Calculated properties

Formula	Space group	System	Theory	Remark	Result	experiment
ZrNbF$_{6}$	Fm-3m	-1% biaxial strain in the (111) plane	SevenNet-l3i5 (machine-learned potential)	-	average volume per atom 19.0 Å3/atom	-
orthorhombic tridymite (SiO$_{2}$)	C222$_{1}$	+2% biaxial strain in the (001) plane, other dimensions held	PW91	-	theoretical min. direct gap 5.626 eV	unstrained SiO2 (P42/mnm): optical gap 8.75 eV (single crystal, 290 K, optical absorption threshold)
zinc-blende BeS	-	-	PBEsol+D3(BJ)	-	average volume per atom 13.5 Å3/atom	-
CuPb3Se2Te2	Pm	-	PBEsol	-	average volume per atom 29.2 Å3/atom	-
CaCdF$_{4}$	P4/mmm	+0.8% biaxial strain in the (100) plane	PBE	without LO-TO splitting	top zone-centre optical mode 371 cm⁻¹	-
NbVP$_{2}$	Imm2	-3% biaxial strain in the (001) plane	SevenNet-0 (machine-learned potential)	-	average volume per atom 14.5 Å3/atom	-
ZnAl4	R-3m	-	PBE+D3(BJ)	-	density of states within about 0.2 eV of the Fermi energy 0.377 states/eV per atom	-
AgAlSb$_{4}$O$_{12}$	P2/m	+4.5% shear strain between [100] and [010]	PBEsol	-	density of states within about 0.4 eV of the Fermi energy 0.067 states/eV per atom; strain energy per atom 2.860 meV/atom; tangential stress 1.703 GPa	-
NbMo	Cmm2	-1.5% biaxial strain in the (001) plane, other dimensions held	LAK	-	density of states within about 0.2 eV of the Fermi energy 0.626 states/eV per atom	-
VSeTe	-	atomically thin sheet, +3% uniaxial strain along a shortest lattice vector, other dimensions held	PBE	doubtful: the gap is so narrow that the bands may be inverted	CBM effective mass 0.55 m_e	-
SnSe2	-	sheet	HSEsol	-	electron affinity (EA) 5.17 eV	-
WS$_{2}$	-	atomically thin sheet	PBE	-	lattice parameter a 3.187 Å; mean nearest-neighbor separation 2.420 Å; out-of-plane distance between the outermost atoms 3.144 Å	-
ordered ZnSe$_{0.4}$Te$_{0.6}$	R3m	+2% biaxial strain in the (10-10) plane, other dimensions held	PBE	-	mean nearest-neighbor separation 2.596 Å; minimum distance from Te to its nearest neighbors 2.659 Å; longest Te–neighbour distance in the first coordination sphere 2.718 Å	-
W$_{2}$ZrSi$_{2}$	I4/mmm	-	PBEsol	-	formation energy -0.29 eV atom⁻¹	-
ordered W$_{0.5}$Mo$_{0.5}$STe	P-6m2	at 4 GPa	PBE+D3(BJ)	without LO-TO splitting	top zone-centre optical mode 414 cm⁻¹	-
NbTiCN	R3m	-	SCAN	-	density of states within about 0.2 eV of the Fermi energy 0.324 states/eV per atom; mean Fermi velocity ⟨v$_{F}$⟩ 6.653 10⁵ m/s	-